Simulation summary

crystal; symmetry; system; functional; remark; result; measured
rhombohedral Sc2In2Al3N7; R3m; -; r²SCAN; -; "lattice constant a 3.082 Å; c lattice constant 53.11 Å; volumetric mass density 5.686 g/cc; average nearest-neighbour interatomic distance 2.154 Å"; -
CrSb2; I4/mcm; -; SCAN; -; net magnetization 1.07 μB per atom; saturation moment per atom 0.4 μB (saturation moment)
Sr4SnS5; R-3m; -; PBEsol0; -; "elastic tensor component C33 91.96 GPa; elastic tensor component C44 45.65 GPa; Poisson's ratio (Voigt–Reuss–Hill average) 0.246; longitudinal wave speed c_L in a polycrystal 5.096 km/s; S-wave velocity of the polycrystalline material 2.959 km/s; Debye characteristic temperature from elastic data 329.0 K"; -
monoclinic ordered Sr0.75Ca0.25Ag2; Cm; -; LDA; -; mean atomic volume 22.9 A^3/atom; -
trigonal Pb3Se2Te; P-3m1; -; PBEsol; -; enthalpy of formation -0.48 eV/atom; -
Zr2AuZn; Pmmm; -; PET-OMat-S (machine-learned potential); -; enthalpy of formation -0.40 eV/atom; -
tetragonal SrCa2SnO; P4/mmm; -; HSE06; -; incompressibility 54 GPa; -
tetragonal TiRu2Sb; P4/mmm; -; WC; -; "density of electronic states g(E) within roughly 0.2 eV on either side of the Fermi level 0.597 states/eV per atom; average v_F 3.298 10⁵ m/s"; -
orthorhombic Co2ZnPb; Immm; -; r²SCAN; -; mean atomic volume 14.1 A^3/atom; -
rhombohedral SrIrCuZn; R3m; -0.5% uniaxial strain along [1-100]; r²SCAN; -; ⟨ε_⊥⟩ 0.139 %; -
tetragonal YInOSe2; P4/nmm; -; SevenNet-l3i5 (machine-learned potential); -; incompressibility 67 GPa; -
Y2AgSi; Fm-3m; on the lattice of La2AgSi; r²SCAN; -; calculated bandgap 0.00 eV; -
Ca2As; I4/mmm; -; r²SCAN; -; "density of electronic states g(E) within roughly 0.4 eV on either side of the Fermi level 0.220 states/eV per atom; highest zone-center phonon frequency of the computed cell 279.7 cm⁻¹"; -
orthorhombic Ti3Ta2NbW3Al3; Cmm2; -; PBEsol; -; "density of electronic states g(E) within roughly 0.4 eV on either side of the Fermi level 0.570 states/eV per atom; Voigt–Reuss–Hill shear modulus 74.39 GPa; Young's modulus (Voigt–Reuss–Hill average) 195.3 GPa; highest zone-center phonon frequency of the computed cell 331.6 cm⁻¹; ΔH_mix relative to TiNbWAl (P4mm) and TiTaWAl (P4mm) 0.328 meV atom⁻¹; Poisson's ratio (Voigt–Reuss–Hill average) 0.313"; -
monoclinic HgAs2S4; C2/m; -; HSE06; -; enthalpy of formation -0.11 eV/atom; -
Ba3Sc2ZrS7O2; C2/m; -; MS-PBEl; -; density of electronic states g(E) within roughly 0.4 eV on either side of the Fermi level 0.478 states/eV per atom; -
ZrS2Br2; C2/m; +2% biaxial strain in the (001) plane; PET-OMat-S+D3(BJ) (machine-learned potential); without LO-TO splitting; highest phonon wavenumber at q = 0 (without LO–TO splitting) 533 cm⁻¹; -
monoclinic ordered In0.5Al0.25Ga0.25Se; C2; -; sX-LDA; -; calculated direct band gap 1.385 eV; -
MgWO4; I41/a; -; r²SCAN; -; static ε_r 18.8; MgWO4 (P2/c): static permittivity 18 (298 K, eps11 component, 5-500 kHz)
RuCu3; Pm-3m; -; SCAN+rVV10; doubtful; "density of electronic states g(E) within roughly 0.2 eV on either side of the Fermi level 0.814 states/eV per atom; average v_F 2.934 10⁵ m/s"; -
orthorhombic Sn2Si5C; Cmm2; -; r²SCAN; -; "lattice constant a 7.620 Å; b 7.766 Å; c lattice constant 5.516 Å; volumetric mass density 3.966 g/cc; average nearest-neighbour interatomic distance 2.215 Å; average Si nearest-neighbor distance 2.224 Å"; -
hexagonal Ti4GaSiN2; P-6m2; -; r²SCAN; -; enthalpy of formation -1.32 eV/atom; -
rhombohedral TeO3; R-3c; at 4 GPa; r²SCAN; -; change in cell volume -3.423 %; -
rhombohedral CrSe2; R-3m; -; rVV10; without LO-TO splitting; highest phonon wavenumber at q = 0 (without LO–TO splitting) 241 cm⁻¹; -
delafossite CuGaO2; R-3m; -; r2SCAN-L; -; enthalpy of formation -1.47 eV/atom; -
hexagonal Ti2RuNiAl2; P-6m2; -; LDA; -; enthalpy of formation -0.52 eV/atom; -
orthorhombic ordered YPd2Sn0.5Si1.5; Amm2; -; r²SCAN; -; enthalpy of formation -0.90 eV/atom; -
tetragonal AgCuIn2Se4; I-42m; -; TPSS; doubtful: it includes the strain energy of another functional's geometry; enthalpy of formation -0.37 eV/atom; -
cubic ordered CsK0.75Rb0.25Te; P-43m; -; r²SCAN; -; static ε_r 6.1; -
orthorhombic ordered Ta0.5Nb0.5Mo4; Cmmm; +2% biaxial strain in the (001) plane; BEEF-vdW; -; calculated bandgap 0.00 eV; -
Ta2Nb2AsN3; Pmm2; +0.8% biaxial strain in the (001) plane; r²SCAN; -; lowest optical phonon frequency at Γ (imaginary shown as negative) 84.27 cm⁻¹; -
Ta3Mn3Ir3Al2Tl; Imm2; -2.25% biaxial strain in the (001) plane; r2SCAN+rVV10+SOC; -; "E(ε) − E(0) 18.50 meV atom⁻¹; average in-plane stress (tensile positive) -9.121 GPa"; -